[LDA] monoclinic GaInSc2Y2N6 (C2) (remark: doubtful: it includes the strain energy of another functional's geometry): heat of formation = -1.70 eV atom⁻¹
[LDA] trigonal MgBe2As2 (magnesium beryllium arsenide) (P-3m1), (11-20) surface plane, 3.8-Å-thick slab: electron affinity (EA) = 3.83 eV
[SevenNet-0 (machine-learned potential)] orthorhombic ordered Hf0.2Ti0.8N (Immm): minimum optical phonon frequency ω_min at the Γ point (imaginary modes negative) = 111.6 cm^-1
[PBEsol] HgZnSSe (R3m), (11-20) surface, 16.3 Å film: electron affinity (EA) = 4.84 eV
[PBE] trigonal ordered In0.5Ga0.5N (P3m1), Mg-for-Ga substitution, substituted fraction x = 1/9: calculated electronic gap between occupied and empty levels = 0.000 eV
[PBEsol] orthorhombic ordered Ge0.5Si0.5O2 (Pmmm) (remark: doubtful: it includes the strain energy of another functional's geometry): heat of formation = -2.20 eV atom⁻¹
[r2SCAN] Al8Te4SeS3, neutral Al vacancy defect (site 3 of 4) in a sheet, periodic cell with 32 atoms (remark: doubtful): E_vac − E_F = 5.01 eV
[revPBE] ScPO4 (I-4), Zn substituting for Sc, 1 in 4: net spin magnetic moment per cell = 1.001 Bohr magnetons, maximum local spin moment = 0.074 Bohr magnetons
[HSE06] rhombohedral KO3Br (R3m), (11-20) surface plane, 15.1-Å-thick slab: electron affinity (EA) = 1.72 eV
[HSE06@PBE] hexagonal InTe (indium telluride) (P63/mmc): calculated smallest direct gap = 0.843 eV; vs measured: InTe (P63/mmc): band gap 2.1 eV (film, 1 layer, scanning tunnelling spectroscopy)
[LDA] rhombohedral InSe: calculated smallest direct gap = 0.198 eV; vs measured: smallest direct gap 1.35 eV (rhombohedral)
[PET-OMAD-S+D3(BJ) (machine-learned potential)] vacancy-ordered double perovskite SnCs2Cl6 (Fm-3m), (111) surface plane, 12.4-Å-thick slab: surface energy γ = 0.20 J/m^2
[PBEsol] cubic Ca6HfO8 (calcium hafnium oxide) (Fm-3m), neutral Ca vacancy defect, periodic cell with 30 atoms: mean radial displacement of the defect's first coordination shell (positive outward) = 0.136 Å, greatest distance moved by any host atom = 0.152 Å
[PBE] orthorhombic Ta2O5 (tantalum oxide) (Cmmm): calculated smallest direct gap = 2.923 eV; vs measured: Ta2O5 (Amm2): band gap 4.0 eV (powder, diffuse reflectance)
[PBEsol] Sn4TeS5Se2, 2D slab (remark: doubtful): density of states within about 0.4 eV of the Fermi energy = 0.118 states/eV per atom
[r2SCAN] NaLaOSe (R3m), neutral Na vacancy, 28-atom cell, from the pure elements: energy of formation = 2.66 eV
[PBEsol] tetragonal LaCu2Ge2 (lanthanum copper germanide) (I4/mmm): unit-cell edge length a = 4.177 Å, lattice parameter c = 10.09 Å, volumetric mass density = 7.762 g/cc, average nearest-neighbor distance ⟨d_NN⟩ = 2.594 Å, min. internuclear distance = 2.439 Å; vs measured: a = 4.265, c = 10.17 Å (CeAl2Ga2 type)
[HSE06] tetragonal Ti2CO2 (I-4m2): calculated band-gap energy = 1.86 eV
[LDA] GaAlS3 (R3c), neutral S vacancy, 40-atom cell, from the pure elements (remark: doubtful: it includes the strain energy of another functional's geometry): energy of formation = 2.90 eV
[LDA] face-centered cubic Pt, (001) surface plane, 7.8-Å-thick slab: density of states within about 0.2 eV of the Fermi energy = 1.763 states/eV per atom
[PET-OMat-S (machine-learned potential)] tetragonal intermetallic TiPdZn2 (P4/mmm), (110) surface plane, 4.2-Å-thick slab: surface energy γ = 1.20 J/m^2
[r2SCAN] rhombohedral MgAl2O4 (magnesium aluminum oxide) (R3m), Hg-for-Al substitution (4-fold site), substituted fraction x = 1/8 (remark: doubtful: it includes the strain energy of another functional's geometry): ΔE_sub = 8.54 eV
[r2SCAN] MgZnSiO4 (Imma), Al substituting for Si, 1 in 8: unit-cell edge length a = 5.626 Å, cell length b = 5.755 Å, lattice parameter c = 8.487 Å, mean dopant–neighbour distance over the 6 closest atoms = 1.939 Å, volume change per atom = 0.262 %
[r2SCAN] NiCr2Te4 (C2/m) (remark: doubtful: it includes the strain energy of another functional's geometry): heat of formation = -0.33 eV atom⁻¹
[PET-OMat-S (machine-learned potential)] rhombohedral Co6NiPdSi8 (cobalt nickel palladium silicide) (R3): Hill-averaged shear modulus G_H = 93.21 GPa, VRH Young's modulus = 243.4 GPa, C11 = 337.7 GPa, C12 = 142.6 GPa, C13 = 143.5 GPa, C33 = 342.9 GPa
[MACE-MPA-0 (machine-learned potential)] Co4HfZrSi2Ge2 (Amm2): bulk modulus B = 172 GPa
[PBE] monoclinic Al3YPN3 (Cm): calculated band-gap energy = 1.23 eV
[PBE] rhombohedral TiAlC2 (titanium aluminum carbide) (R-3m), neutral Ti-on-Al antisite, periodic cell with 28 atoms: density of states within about 0.4 eV of the Fermi energy = 0.406 states/eV per atom
[PBEsol] tetragonal TiPbO3 (P4mm): unit-cell edge length a = 3.860 Å, lattice parameter c = 4.263 Å, volumetric mass density = 7.924 g/cc, average nearest-neighbor distance ⟨d_NN⟩ = 1.990 Å, mean Pb–neighbor distance (12 nearest neighbors) = 2.860 Å; vs measured: a = 3.902, c = 4.147 Å (tetragonal), density 7.9 g/cm³ (single crystal)
[r2SCAN] bcc In, (001) surface plane, 7.4-Å-thick slab (remark: doubtful): E_vac − E_F = 4.17 eV; vs measured: In (I4/mmm): work function 4 eV
[r2SCAN+D4] delafossite CuGaO2 (R-3m), (11-20) surface, 7.4 Å film: surface energy γ = 1.42 J/m^2
[PBEsol] LiCuIn2F8 (C2/m): volumetric mass density = 4.813 g/cc, average nearest-neighbor distance ⟨d_NN⟩ = 2.060 Å, unit-cell edge length a = 9.243 Å, cell length b = 7.006 Å, lattice parameter c = 6.634 Å, lattice angle β of the conventional cell = 133.4 °